Calculated properties

r²SCAN gives BaIrIn2 [Cmcm] (under biaxial strain of +1% in the (001) plane) a cell length a of 4.534 Å, a b-axis length of 11.76 Å, a length of lattice vector c of 7.976 Å, a mass density of 8.737 g/cm3, a mean NN distance of 2.880 Å and a shortest bond length from In to its first coordination sphere of 2.790 Å. Experimentally, BaIrIn2 (Cmcm) has a = 4.433, b = 11.513, c = 8.06 Å (diffraction, on the paper's own axes).